Crystal  Space group  observed  Theory  Remark  Result
half-Heusler titanium nickel tin  F-43m  -  r2SCAN  -  cohesive energy E_coh 4.78 eV per atom
ilmenite-type manganese titanate  -  -  LDA  in its own antiferromagnetic order  magnetic moment 0.00 μ_B/atom
monoclinic potassium ytterbium tungstate (KYbW2O8)  C2/c  -  BLYP  -  Yb spin magnetic moment m_s 0.83 μ_B
perovskite NaO3Os  -  -  r2SCAN, at 300 K with vibrations  -  cell volume per atom 10.9 Å³ per atom
trigonal rubidium iron molybdate (RbFeMo2O8)  P-3m1  -  vdW-DF2  in its own antiferromagnetic order  magnetic moment 0.00 μ_B/atom
spinel cadmium chromium selenide  -  a = 10.721 Å (spinel)  rev-vdW-DF2  -  cell parameter a 10.787 angstrom
orthorhombic Ba3Er2P4S16  Pbcn  volume 24.56 Å³/atom (293 K, diffraction)  LDA  -  cell volume per atom 22.9 Å³ per atom
α-Ti  P63/mmc  bulk modulus 108.4 GPa (α)  r2SCAN0  -  K_0 133 GPa